Simulation summary

YIr$_2$In (P6$_3$/mmc) | r²SCAN | density of states within about 0.2 eV of the Fermi level 0.953 states/eV per atom
LiPbBr$_3$ (Pm$\bar{3}$m) | GGA-PBEsol | electron effective mass 0.56 electron masses
HfSnPtTe$_6$ (P3m1), pressurized to 4.5 GPa | HSE06+D3(BJ) | theoretical band gap 0.0 eV
Mn$_4$Co$_3$Fe (P4/mmm) | GGA-PBEsol | magnetic moment 1.9 μB per atom
Ti3Cr3C4 (P3m1) | HSE | density of states within about 0.2 eV of the Fermi level 0.133 states/eV per atom | spin polarisation near the Fermi level -18.92 % | largest spin moment on one atom 2.588 μB
DyFe3B2 (P6/mmm) | r²SCAN (remark: doubtful) | volume 11 Å³ per atom
MoReS$_4$ (P$\bar{6}$m2), pressurized to 0.5 GPa | rev-vdW-DF2 | density of states within about 0.2 eV of the Fermi level 0.604 states/eV per atom | spin polarisation near the Fermi level 4.20 % | largest spin moment on one atom 0.133 μB
NbW$_2$CN$_2$ (Amm2) | GGA-PBEsol | density of states within about 0.2 eV of the Fermi level 0.316 states/eV per atom
CsY2TlS4 (P-6m2) | PET-MAD-S 1.6 (machine-learned potential) | elastic constant C44 23.32 GPa | Poisson's ratio (Hill average) 0.251 | longitudinal speed of sound in a polycrystal 4.095 km/s | transverse speed of sound in a polycrystal 2.362 km/s | elastic Debye temperature 258.1 K
Cr$_5$NiTe$_8$ (P2/m), biaxial ε$_∥$ = -0.5%, (001) plane | GGA-PBEsol | magnetic moment 1.0 μB per atom
LuZnF$_5$ (C2/c) | PET-OMat-S (machine-learned potential) | lowest optical phonon at the zone centre (negative if imaginary) 67.42 cm⁻¹
CaNi$_2$As$_2$ (P4/nmm), biaxial ε$_∥$ = -4.5%, (001) plane | BLYP (remark: doubtful: the k-mesh, or the interpolation on it, may be too coarse) | density of states within about 0.2 eV of the Fermi level 0.567 states/eV per atom
CB$_4$Cl$_6$O (R3m), pressurized to 2 GPa | rVV10 | volume 19 Å³ per atom; vs experimental value: CB4Cl6O (R3m) at ambient pressure: volume 22.69 Å³/atom (292 K, diffraction)
Ag$_2$LiSbS$_4$ (I$\bar{4}$2m) | HSE | electron effective mass 0.28 electron masses
Ag$_2$HgSiS$_2$Te$_2$ (C2) | HSE | theoretical band gap 1.1 eV
KBiSTe (R3m) | HSE | volume 32 Å³ per atom